First-principles data

HfZr3Rh4Cu4Zn4 (I222) / DFT-PBEsol / V/N 14.8 Å³/atom
half-Heusler TmPtSb / SevenNet-0 (machine-learned potential) / V/N 23.6 Å³/atom
Sr3CoC3N3 (P63/m) / hybrid DFT (HSE06) / V/N 17.5 Å³/atom
Ag6Al (R-3) / EAM (force field) / V/N 16.9 Å³/atom
Ca2Y2Au3 (R-3m) / PET-MAD-S 1.6 (machine-learned potential) / V/N 26.3 Å³/atom
SrIn2Bi (Pmmn) / DFT-PBEsol / V/N 30.6 Å³/atom
MgY5Sc4 (P4/mmm) / DFT-PBEsol / V/N 27.1 Å³/atom
AlB2-type VB2 (P6/mmm) / r2SCAN+D3(BJ)-ATM / V/N 7.7 Å³/atom; vs experiment: volume = 7.93 Å³/atom (295 K, diffraction)
NiAuAgIn2 (P3m1) / DFT (r2SCAN) / V/N 19.0 Å³/atom
Ba2HfNbO6 (Fm-3m) / MACE-MPA-0 (machine-learned potential) / V/N 14.7 Å³/atom
CdPbAsSb (Cc) / SG4 / V/N 32.4 Å³/atom
BaNb2O6 (Pbam) / DFT-PBEsol / V/N 13.7 Å³/atom; vs experiment: BaNb2O6 (P21/c): volume = 13.86 Å³/atom (diffraction)
CoIr3Sb4P4 (P1) / DFT (r2SCAN) / V/N 18.1 Å³/atom
RbLaSe2 (R-3m) / PET-OMat-S+D3(BJ) (machine-learned potential) / V/N 33.3 Å³/atom; vs experiment: volume = 33.60 Å³/atom (153 K, diffraction)
Ti2Ag3 (I4/mmm) / DFT (r2SCAN) / V/N 17.2 Å³/atom
CdTe (Pmmn) / PET-OMat-S (machine-learned potential) / V/N 39.8 Å³/atom; vs experiment: CdTe (F-43m): volume = 34.01 Å³/atom (diffraction)